First-principles data

W3Fe5 [P4/mmm], 4.5 GPa; GGA-PBEsol; lowest optical phonon at the zone centre (negative if imaginary) 83.89 cm⁻¹
ordered Zn0.5Hg0.5S0.25Se0.75 [P3m1]; LDA+SOC; lowest optical phonon at the zone centre (negative if imaginary) 24.52 cm⁻¹
Sc3GaO6 [P-3m1]; GGA-PBEsol; lowest optical phonon at the zone centre (negative if imaginary) 77.19 cm⁻¹
Pd2Tl3 [P-3m1], -2.4% biaxial strain in the (10-10) plane, other dimensions held; PET-OMat-S (machine-learned potential); lowest optical phonon at the zone centre (negative if imaginary) 52.15 cm⁻¹
ordered InP0.125As0.375Sb0.5 [R3m]; GGA-PBEsol (remark: metallic, and in good metals electrons carry most of the heat; the lattice part leaves out scattering by electrons, so may be too high); lowest optical phonon at the zone centre (negative if imaginary) 19.28 cm⁻¹; mean lattice thermal conductivity at 300 K 6.789 W/(m K); lattice thermal conductivity across the c axis at 300 K 7.240 W/(m K); lattice thermal conductivity along the c axis at 300 K 5.885 W/(m K); mean lattice thermal conductivity at 300 K with a single isotope of each element 6.807 W/(m K)
ordered Ga0.5Al0.5As0.5Sb0.5 [Pmc2_1], +1% biaxial strain parallel to (100); r²SCAN; lowest optical phonon at the zone centre (negative if imaginary) 55.19 cm⁻¹
Sb2Se2Te [R-3m], strained +4.5% in shear between [11-20] and [0001]; LDA; lowest optical phonon at the zone centre (negative if imaginary) 54.26 cm⁻¹
Te2Se [P6_3mc], 1.5 GPa; rVV10; lowest optical phonon at the zone centre (negative if imaginary) 26.78 cm⁻¹
Cs2HfI6 [Fm-3m]; r²SCAN; lowest optical phonon at the zone centre (negative if imaginary) 15.95 cm⁻¹
Ba4AsBiO [I4mm]; PET-OMAD-S (machine-learned potential); lowest optical phonon at the zone centre (negative if imaginary) 36.72 cm⁻¹
Ba2O [P4/nmm]; PET-MAD-S 1.6 (machine-learned potential); lowest optical phonon at the zone centre (negative if imaginary) 50.93 cm⁻¹
NbMo3Pd8 [C2/m]; r²SCAN; lowest optical phonon at the zone centre (negative if imaginary) 33.46 cm⁻¹
ZrSe2Br2 [C2/m], -2.4% biaxial strain in the (001) plane; r²SCAN+D3(BJ); lowest optical phonon at the zone centre (negative if imaginary) 59.97 cm⁻¹
ZnIn2GeO6 [R-3]; GGA-PBEsol; lowest optical phonon at the zone centre (negative if imaginary) 110.2 cm⁻¹; mean electronic relative permittivity 5.008; mean lattice thermal conductivity at 300 K 3.553 W/(m K); lattice thermal conductivity across the c axis at 300 K 3.698 W/(m K); mean lattice thermal conductivity at 300 K with a single isotope of each element 3.563 W/(m K); long-wavelength refractive index (mean over directions) 2.238
Cr6O [P-31m]; r²SCAN; lowest optical phonon at the zone centre (negative if imaginary) 68.30 cm⁻¹
CaAuMnSi2 [I-4m2]; HSE; lowest optical phonon at the zone centre (negative if imaginary) 95.37 cm⁻¹
ordered Pt4PdZn0.5Hg0.5 [I4/mmm]; MACE-MPA-0 (machine-learned potential); lowest optical phonon at the zone centre (negative if imaginary) 45.21 cm⁻¹
ordered Si0.5Sn0.5 [P6_3mc], -1.5% (0001) biaxial strain, out-of-plane dimension fixed; HSE; lowest optical phonon at the zone centre (negative if imaginary) 37.88 cm⁻¹
Al6As5Sb [P-4m2], 1 GPa; r²SCAN; lowest optical phonon at the zone centre (negative if imaginary) 58.60 cm⁻¹; mean lattice thermal conductivity at 300 K 49.51 W/(m K); lattice thermal conductivity across the c axis at 300 K 57.90 W/(m K); lattice thermal conductivity along the c axis at 300 K 32.73 W/(m K); mean lattice thermal conductivity at 300 K with a single isotope of each element 49.97 W/(m K)
Sr2CuZnO4 [P4/mmm], +2% (001) biaxial strain, out-of-plane dimension fixed; GGA-PBEsol; lowest optical phonon at the zone centre (negative if imaginary) -29.93 cm⁻¹
Na2SrPbBr6 [R3]; r²SCAN; lowest optical phonon at the zone centre (negative if imaginary) 44.32 cm⁻¹
HgI [Cmme]; optB86b-vdW; lowest optical phonon at the zone centre (negative if imaginary) -63.15 cm⁻¹
hexagonal ZnTe [P6_3mc], strained +1.12% in shear between [0001] and [1-100]; GGA-PBEsol; lowest optical phonon at the zone centre (negative if imaginary) 42.26 cm⁻¹; mean lattice thermal conductivity at 300 K 17.32 W/(m K); lattice thermal conductivity across the c axis at 300 K 17.29 W/(m K); lattice thermal conductivity along the c axis at 300 K 17.40 W/(m K); mean lattice thermal conductivity at 300 K with a single isotope of each element 17.95 W/(m K) [experiment: unstrained ZnTe (F-43m): thermal conductivity 18 W/(m K) (300 K), thermal conductivity 0.18 W/(cm K) (300 K, lattice part), thermal conductivity 13.21 W/(m K) (295 K, photopyroelectric diffusivity and effusivity)]
KLiS [P-6m2]; optPBE-vdW; lowest optical phonon at the zone centre (negative if imaginary) 130.0 cm⁻¹